DFT results

ordered Sn₀.₅Si₀.₅C (space group #186), (101̄0) surface plane, 5.8 Å film / HSE06@PBE / calculated electronic band gap 1.1 eV
LiAgCl₂ (space group #166) / HSE06@PBE / calculated electronic band gap 4.1 eV
Cs5RbCl6 (space group P-3m1), (10-10) surface, 8.4 Å film / HSE06@PBE / calculated electronic band gap 4.7 eV
cubic SnTe, (110) surface plane, 9.0 Å film / PBE / calculated electronic band gap 0.6 eV [experiment: bulk SnTe (rock-salt, Fm-3m): band gap 0.3 eV (0 K, direct)]
WPt (space group P4/mmm), (110) surface, 11.6 Å film / r²SCAN / calculated electronic band gap 0.0 eV
CuPt-ordered GaAlAs2 (space group R3m), (11-20) surface, 6.0 Å film / PBEsol / calculated electronic band gap 0.2 eV
NbBiTe₄ (space group #74), (110) surface plane, 5.7 Å film / HSE06 / calculated electronic band gap 0.4 eV
ordered Zr₀.₅Ti₀.₅Se₂ (space group #10), 2D form, 2 layers / PBE+D2 / calculated electronic band gap 0.0 eV
RuGe (space group #221), (110) surface plane, 4.2 Å film / HSE06 / calculated electronic band gap 0.0 eV [experiment: bulk RuGe (B20 cubic, P213): band gap 0.15 eV (ceramic, electrical resistivity)]
α-GaN, (101̄0) surface plane, 5.5 Å film / HSE06@PBE / calculated electronic band gap 3.1 eV [experiment: bulk GaN (hexagonal, P63mc): band gap 3.5 eV (0 K)]
ZnP₂O₆ (space group #15), (001) surface plane, 4.7 Å film / PBE0@PBE / calculated electronic band gap 5.4 eV
InNi₂Ti₂ (space group #136), (100) surface plane, 6.8 Å film / PBEsol / calculated electronic band gap 0.0 eV
α-cristobalite SiO2 (space group P43212), (001) surface, 8.6 Å film / LDA / calculated electronic band gap 3.6 eV [experiment: bulk SiO2 (amorphous, fused silica): band gap 9.0 eV (298 K)]
zinc blende SnC (space group #216) / LDA / calculated electronic band gap 0.8 eV
R8 Sn (space group #148) / r²SCAN / calculated electronic band gap 0.0 eV [experiment: Sn (α, Fd-3m): band gap 0.0 eV (300 K)]
4H-SiC (space group #186) / PBE / calculated electronic band gap 2.3 eV [experiment: band gap 3.1 eV (4H, 298 K)]
Co2PtNiSi4 (space group Pm) / PBEsol / calculated electronic band gap 0.0 eV
AgSrAs (space group #194), (112̄0) surface plane, 8.9 Å film / r²SCAN / calculated electronic band gap 0.6 eV
NiFe₅ (space group #65), (010) surface plane, 3.9 Å film / PBEsol / calculated electronic band gap 0.0 eV
γ-CuTi (space group #129), (100) surface plane, 9.2 Å film / PBE / calculated electronic band gap 0.0 eV
HfSiO₄ (space group #141) / HSE06@PBE / calculated electronic band gap 7.3 eV [experiment: HfSiO4 (amorphous): band gap 6.0 eV]
TiAsCl (space group P3m1), sheet, 3 layers / HSEsol / calculated electronic band gap 0.4 eV
ordered Sb₂Se₁.₅Te₁.₅ (space group #2), (110) surface plane, 14.0 Å film / HSE06 / calculated electronic band gap 0.7 eV [experiment: bulk Sb2Se1.5Te1.5 (alloy): optical gap 0.09 eV (optical properties)]
theta-Al₂O₃ / HSE06@PBE / calculated electronic band gap 6.6 eV [experiment: band gap 7.4 eV (θ)]